First-principles data

Compound & Symmetry & System & Method & Result & measured \\
\hline
CsBi$_{2}$ & Fd-3m & - & PBEsol & lattice parameter a 9.636 Å; ρ 8.180 g/cm³; average nearest-neighbor distance 3.603 Å & a = 9.746 Å (C15) \\
AlB3P4 & P-43m & +4.5% uniaxial strain along [111], other dimensions held & LDA & hole effective mass (harmonic mean over directions) 0.309 m_0; axial stress under uniaxial loading (tensile positive) 12.27 GPa & - \\
SnZrF$_{6}$ & - & sheet, biaxial strain ε$_{∥}$ = +0.5% & PBEsol & ionization potential (IP) 7.02 eV & - \\
Sn$_{2}$ZrTe$_{4}$Se$_{2}$ & - & sheet & r2SCAN & average nearest-neighbor distance 2.815 Å; height difference Δz between the highest and lowest atoms 3.711 Å; lattice parameter a 3.871 Å; lattice parameter b 21.43 Å; average Zr-site bond length (6 nearest neighbors) 2.845 Å & - \\
double perovskite MgLa$_{2}$TiO$_{6}$ & - & under an applied pressure of 12 GPa & PBE & lattice parameter a 5.488 Å; lattice parameter b 5.485 Å; lattice constant c 9.483 Å; ρ 6.356 g/cm³; average nearest-neighbor distance 2.035 Å; minimum first-shell distance around O 1.939 Å & MgLa2TiO6 (P21/c): a = 5.564 Å (powder XRD, on the paper's own axes) \\
α-cristobalite-like CO$_{2}$ & P4$_{1}$2$_{1}$2 & - & r2SCAN & minimum optical phonon frequency ω$_{min}$ at the Γ point (imaginary modes negative) 165.0 1/cm & - \\
LiYTe2 & R-3m & on the lattice of LiSbTe2 & PBEsol & average nearest-neighbor distance 2.997 Å; average Y-site bond length (6 nearest neighbors) 3.047 Å & - \\
LiMnF$_{3}$ & Pccn & - & WC & max. atomic spin moment m$_{s}$ 4.490 μB & - \\
body-centered cubic Co & - & - & r2SCAN & magnetization M 1.92 Bohr magnetons per atom & saturation moment per atom = 1.41 μB (bcc) \\
SrPbSn$_{2}$O$_{6}$ & I-42m & - & PBE & CBM effective mass 0.42 m_0 & - \\
KInP$_{2}$Te$_{7}$ & C2 & - & PBEsol & ρ 4.993 g/cm³; average nearest-neighbor distance 2.659 Å; lattice parameter a 10.46 Å; lattice parameter b 11.14 Å; lattice constant c 6.496 Å; angle β between the conventional lattice vectors a and c 102.8 deg & - \\
CsRbLi$_{4}$I$_{6}$ & C2/m & - & PBEsol & hole effective mass (harmonic mean over directions) 0.700 m_0 & - \\